DFT results

With HSE06 hybrid DFT, we obtain for orthorhombic rubidium magnesium iodide (RbMgI$_3$) (Pnma) a calculated direct band gap of 4.25 eV.
Calculations on monoclinic cobalt iron fluoride (CoFeF$_6$) (P2/m) with r²SCAN linear response yield a magnon bandwidth from linear-response theory of 113 meV, a linear-response Curie–Weiss temperature Θ$_{CW}$ of -671 K and a magnon velocity from linear response of 33.3 km s⁻¹.
Calculations on NaCl-type CaSe with r2SCAN meta-GGA yield a volumetric mass density of 3.78 g/cc and an E$_{coh}$ per atom of 4.63 eV atom⁻¹. As measured, it has a density of 3.8 g/cm³ and a cohesive energy of 191 kcal/mol (298 K).
With DFT (PBE), we obtain for tetragonal Fe-Ga compound Fe$_2$Ga$_9$ (I4/mmm) a volumetric mass density of 6.50 g/cc, a decomposition energy ΔE$_d$ (compound minus competing phases) of 173 meV per atom, an E$_{coh}$ per atom of 3.04 eV atom⁻¹ and an electronic density of states at the Fermi level N(E$_F$) of 0.44 per eV per atom.
Calculations on cubic hafnium iridium silicide (Hf$_6$Ir$_{16}$Si$_7$) (Fm$\bar{3}$m) with r2SCAN meta-GGA yield a heat of formation of -0.89 eV atom⁻¹.
Calculations on LiTiF4 (I41md) with r²SCAN+U yield a largest local moment of 0.71 μB, a μ_0M_s of 0.17 T and a min(E$_{non}$-FM) − E$_{FM}$ of 2 meV per magnetic atom.
Calculations on tetragonal indium selenide (InSe) (I4/mmm) with r2SCAN meta-GGA yield an atomic volume of 25.0 Å^3/atom.
With r2SCAN meta-GGA, we obtain for V2FeBe3 (P63/mmc) a largest local moment of 2.05 μB, a μ_0M_s of 0.00 T, a modulus of the electron spin polarization P(E$_F$) of 0.0 % and a min(E$_{non}$-FM) − E$_{FM}$ of -30 meV per magnetic atom.
With r2SCAN meta-GGA, we obtain for triclinic NaLi$_5$B$_2$N$_4$ (P$\bar{1}$) a heat of formation of -0.89 eV atom⁻¹.
With r²SCAN+rVV10, we obtain for tellurantimony (Sb$_2$Te$_3$) a volumetric mass density of 6.33 g/cc, a decomposition energy ΔE$_d$ (compound minus competing phases) of -36 meV per atom and an E$_{coh}$ per atom of 2.75 eV atom⁻¹. When it is measured, the density is 6.5 g/cm³ (rhombohedral) and the cohesive energy is 2.53 eV per atom (heats of formation).
With r²SCAN+rVV10, we obtain for monoclinic lead tin sulfide (PbSnS$_2$) (Cm) a volumetric mass density of 6.42 g/cc, a decomposition energy ΔE$_d$ (compound minus competing phases) of 9 meV per atom and an E$_{coh}$ per atom of 3.77 eV atom⁻¹. In the lab, PbSnS2 (teallite, Pnma) shows a density of 6.36 g/cm³ (measured specific gravity).
Calculations on orthorhombic sodium tungsten nitride (Na$_3$WN$_3$) (Cmc2$_1$) with r2SCAN meta-GGA yield a heat of formation of -0.60 eV atom⁻¹. When Na3WN3 (Cc) is measured, the formation enthalpy is -358.7 kJ/mol, or -0.5311 eV/atom (high-temperature calorimetry).